First-principles data

We ran DFT-r2SCAN on MgZn3Ge2Si2N8 (P1) and found that its mean atomic volume is 10.9 Å^3/atom.

When Pt₆GeGaSi (P-6, #174) is calculated with optB88-vdW, the mean atomic volume is 15.6 Å^3/atom.

When NaAu (Pm-3m) is calculated with SCAN, the mean atomic volume is 20.2 Å^3/atom.

We ran MACE-MPA-0+D3(BJ) (machine-learned potential) on TiSiN2O (Cc) (remark: doubtful: it relaxed to a cell whose proportions differ from the given one's by over 8%) and found that its mean atomic volume is 13.4 Å^3/atom.

We ran SevenNet-0 (machine-learned potential) on ordered Ga₀.₄In₀.₂Al₀.₄N (Cm, #8) and found that its mean atomic volume is 9.7 Å^3/atom.

We ran DFT-PBEsol on Sc4InGa2AlN8 (Cm) and found that its mean atomic volume is 10.6 Å^3/atom.

In the lab, PtTe (R-3m) shows a volume of 22.65 Å³/atom (diffraction). When PtTe (R-3m, #166) is calculated with rev-vdW-DF2, the mean atomic volume is 23.1 Å^3/atom.

When CuAu-ordered GaAs₀.₅P₀.₅ (P-4m2, #115) is calculated with DFT-PBE, the mean atomic volume is 22.2 Å^3/atom.

When HfTiC2 (Pmmn) is calculated with PET-OMAD-S (machine-learned potential), the mean atomic volume is 11.1 Å^3/atom.

Measurements on NiSi (Pnma) find a volume of 12.09 Å³/atom (diffraction). When B31 NiSi is calculated with DFT-r2SCAN, the mean atomic volume is 11.9 Å^3/atom.

When ordered ScAuSn₀.₇₅Ge₀.₂₅ (P-43m, #215) is calculated with DFT-PBEsol, the mean atomic volume is 21.5 Å^3/atom.

When Hf₂Zr₂N₃ (R3m, #160) is calculated with PET-MAD-S 1.6 (machine-learned potential), the mean atomic volume is 13.6 Å^3/atom.

When ordered Al₀.₂₅In₀.₇₅N (Pm-3m, #221) is calculated with PBE+D3, the mean atomic volume is 12.0 Å^3/atom.

When SrCaTi2O6 (Fm-3m) is calculated with AM05+U, the mean atomic volume is 11.8 Å^3/atom.

When ordered InTe₀.₂₅Se₀.₃₇₅S₀.₃₇₅ (P3m1, #156) is calculated with PBE+D3(BJ), the mean atomic volume is 29.4 Å^3/atom.

We ran DFT (LDA) on ordered Ge₁.₅Si₁.₅N₄ (Pm, #6) and found that its mean atomic volume is 11.0 Å^3/atom.

When ordered MoSe₁.₂₅S₀.₇₅ (Cm, #8) is calculated with PET-MAD-S 1.6+D3(BJ) (machine-learned potential), the mean atomic volume is 19.7 Å^3/atom.

We ran DFT-PBE on ordered Sn₀.₂₅Ge₀.₂₅Si₀.₅O₂ (P1, #1) and found that its mean atomic volume is 17.3 Å^3/atom.

When Fe₂CoPd (Cmcm, #63) is calculated with DFT-PBEsol, the mean atomic volume is 12.2 Å^3/atom.

In experiments on NaNbO3 (R3c), the volume is 11.93 Å³/atom (84 K, diffraction). We ran SevenNet-l3i5 (machine-learned potential) on NaNbO3 (R3c) and found that its mean atomic volume is 12.6 Å^3/atom.

We ran MACE-MPA-0+D3(BJ) (machine-learned potential) on BiSbSe2Te (R3m) and found that its mean atomic volume is 29.1 Å^3/atom.

When SnGe2Se3 (Cm) is calculated with PET-OMat-S (machine-learned potential), the mean atomic volume is 25.6 Å^3/atom.

We ran rigid-ion Morse (force field) on ordered Ba₀.₅Sr₀.₅TiO₃ (Fm-3m, #225) and found that its mean atomic volume is 12.5 Å^3/atom.

We ran SevenNet-l3i5 (machine-learned potential) on InGaZnO4 (R3m) and found that its mean atomic volume is 12.2 Å^3/atom.

We ran DFT-PBEsol on Y2O2Te (I4/mmm) and found that its mean atomic volume is 18.5 Å^3/atom.

Measurements on FeCo (Pm-3m) find a volume of 11.66 Å³/atom (diffraction). We ran DFT-PBE on alpha′-FeCo and found that its mean atomic volume is 11.5 Å^3/atom.

In the lab, LaAl2Ge2 (P-3m1) shows a volume of 22.43 Å³/atom (diffraction). When LaAl₂Ge₂ (P-3m1, #164) is calculated with DFT-PBE, the mean atomic volume is 22.9 Å^3/atom.

When SnCSi₂O₈ (C2, #5) is calculated with DFT-PBE, the mean atomic volume is 12.7 Å^3/atom.

When Ca₃Ag₃AsP₂ (P-62m, #189) is calculated with r2SCAN+rVV10, the mean atomic volume is 20.2 Å^3/atom.

When β-Sn₃N₄ (P6₃/m, #176) is calculated with SevenNet-0 (machine-learned potential), the mean atomic volume is 17.4 Å^3/atom.

We ran EAM (force field) on WMo₅ (P4/mmm, #123) and found that its mean atomic volume is 15.7 Å^3/atom.

When Sr₂RuSnO₆ (I4/m, #87) is calculated with DFT-PBE (remark: not the ground state), the mean atomic volume is 13.2 Å^3/atom.